1T-lithium vanadium disulfide
functional: HSE06
remark: not the ground state
net spin moment: 0.5 μ_B/atom

In$_2$CN (R$\bar{3}$m, no. 166)
functional: MACE-MPA-0 (machine-learned potential)
C$_{44}$: 46.67 GPa
VRH Poisson's ratio: 0.306
longitudinal acoustic velocity (polycrystalline average): 4.700 km/s
transverse wave speed c$_T$ in a polycrystalline solid: 2.483 km/s
θ$_D$ from the mean sound velocity: 346.7 K

AuAgTl$_6$ (R$\bar{3}$m, no. 166)
functional: PBEsol
remark: doubtful
DOS within ~0.2 eV of E$_F$: 0.444 states/eV per atom

VWC2 (Pmm2)
functional: LAK
DOS within ~0.2 eV of E$_F$: 0.750 states/eV per atom
average v$_F$: 2.842 10⁵ m/s

Cs$_2$RbBiF$_6$ (Fm$\bar{3}$m, no. 225)
functional: r2SCAN
average volume per atom: 24 Å³ per atom
measured: volume = 22.96 Å³/atom (diffraction)

CrTiCN (P4/mmm), -3% uniaxial strain along [100]
functional: PBEsol
remark: not the ground state
net spin moment: 0.5 μ_B/atom

L12 TiZn$_3$ (Pm$\bar{3}$m, no. 221)
functional: PBEsol
wavenumber of the lowest-lying optical phonon at the Brillouin zone centre (negative if imaginary): 141.8 cm^-1

MoTiN2 (C2)
functional: PET-OMat-S (machine-learned potential)
average volume per atom: 10 Å³ per atom

Li2BiSbO6 (R3), on the lattice of Li2BiAsO6
functional: PBEsol
remark: doubtful
hole eff. mass (directional harmonic avg.): 4.164 mₑ

WMoC (I$\bar{4}$m2, no. 119), -1.6% uniaxial strain along [110]
functional: SevenNet-l3i5 (machine-learned potential)
average volume per atom: 13 Å³ per atom

Nb$_3$WMo$_3$ (R3m, no. 160), +2% biaxial strain in the (0001) plane
functional: r2SCAN
DOS within ~0.2 eV of E$_F$: 0.752 states/eV per atom
E$_{strain}$: 13.87 meV/atom
mean in-plane stress (negative in compression): 6.442 GPa

Nb$_2$W$_5$ (C2/m, no. 12), +1% uniaxial strain along [100]
functional: PBE
calculated E$_g$: 0.0 eV

HfNbV$_2$O$_8$ (P2/m, no. 10), +3% biaxial strain in the (001) plane
functional: LDA
DOS within ~0.4 eV of E$_F$: 0.557 states/eV per atom
spin polarization near the Fermi level: 85.36 %
largest local spin magnetic moment μ$_{spin}$: 1.336 μB
E$_{strain}$: 15.60 meV/atom
mean in-plane stress (negative in compression): 8.437 GPa

MoCoSi (P-62m)
functional: MACE-MPA-0 (machine-learned potential)
average volume per atom: 12 Å³ per atom

Pb$_2$TiSnO$_6$ (P4/mmm, no. 123)
functional: r2SCAN
hole eff. mass (directional harmonic avg.): 0.542 mₑ

CsLaNF (R3m, no. 160), -1.5% uniaxial strain along [11-20]
functional: PBE
average volume per atom: 23 Å³ per atom

SrAl2HfO6 (R32)
functional: optB88-vdW
calculated E$_g$: 3.7 eV

hexagonal close-packed platinum, +3% biaxial strain in the (0001) plane
functional: PBE
DOS within ~0.2 eV of E$_F$: 2.389 states/eV per atom
average v$_F$: 2.819 10⁵ m/s
mean in-plane stress (negative in compression): 7.604 GPa

Li$_2$PdO$_2$ (C2/m, no. 12)
functional: PBE
ρ$_{calc}$: 4.789 g cm⁻³
mean NN distance: 1.997 angstrom
a-axis length: 4.987 angstrom
unit-cell parameter b: 8.867 angstrom
cell length c: 4.951 angstrom
conventional-cell β: 105.2 degrees
measured: Li2PdO2 (phase not stated): density = 4.87 g/cm³ (orthorhombic)

BaSrHgSb$_2$ (P3m1, no. 156)
functional: PET-OMAD-S (machine-learned potential)
shear modulus (VRH average): 15.16 GPa
Young's modulus E in the Hill approximation: 39.59 GPa
C$_{11}$: 59.30 GPa
C$_{12}$: 32.16 GPa
C$_{13}$: 19.03 GPa
C$_{33}$: 50.42 GPa

Bi$_5$Sb$_3$ (R3m, no. 160)
functional: HSE06
calculated E$_g$: 0.0 eV

NiHgZn$_2$ (P4/mmm, no. 123)
functional: PET-OMat-S (machine-learned potential)
wavenumber of the lowest-lying optical phonon at the Brillouin zone centre (negative if imaginary): 18.66 cm^-1

MnPtCuNi$_5$ (Pmmm, no. 47)
functional: r2SCAN
net spin moment: 1.0 μ_B/atom

AgInI$_2$, nanosheet, +1.6% uniaxial strain along a shortest lattice vector, other dimensions held
functional: LAK
valence band maximum below the vacuum level: 5.7 eV

half-Heusler lanthanum platinum bismuthide
functional: PBE
average volume per atom: 29 Å³ per atom

W$_3$Ag (P2/m, no. 10)
functional: EAM (force field)
average volume per atom: 17 Å³ per atom

ordered Sc$_{0.4}$In$_{0.4}$Al$_{0.2}$N (C2/m, no. 12), +0.75% uniaxial strain along [010]
functional: r2SCAN
hole eff. mass (directional harmonic avg.): 0.715 mₑ
E$_{strain}$: 0.600 meV/atom
axial stress under uniaxial loading (tensile positive): 2.497 GPa

ordered Cd$_{0.8}$Hg$_{0.2}$S$_{0.2}$Se$_{0.8}$ (R3m, no. 160), at 2 GPa
functional: PBEsol
a-axis length: 4.230 angstrom
cell length c: 51.76 angstrom
ρ$_{calc}$: 6.200 g cm⁻³
mean NN distance: 2.577 angstrom
shortest Se–neighbor distance in the first coordination shell: 2.599 angstrom
longest Se bond length in the first coordination shell: 2.618 angstrom

CdHgZn2S4 (P1), Cm order with 46% unlike pairs
functional: PET-OMat-S (machine-learned potential)
average volume per atom: 23 Å³ per atom

YAgGe (P$\bar{6}$2m, no. 189), -3% uniaxial strain along [11-20]
functional: PBE
E$_{strain}$: 7.215 meV/atom
axial stress under uniaxial loading (tensile positive): -3.756 GPa

2H-MoTe2 (P63/mmc)
functional: rev-vdW-DF2
a-axis length: 3.534 angstrom
cell length c: 14.06 angstrom
ρ$_{calc}$: 7.667 g cm⁻³
mean NN distance: 2.731 angstrom
shortest Mo–neighbor distance in the first coordination shell: 2.731 angstrom
longest Mo bond length in the first coordination shell: 2.731 angstrom
measured: a = 3.52, c = 13.91 Å (single crystal, 100 K, single-crystal X-ray diffraction), density = 7.7 g/cm³ (hexagonal, 298 K)

MnSiO3 (R-3)
functional: PBEsol
remark: doubtful
hole eff. mass (directional harmonic avg.): 3.977 mₑ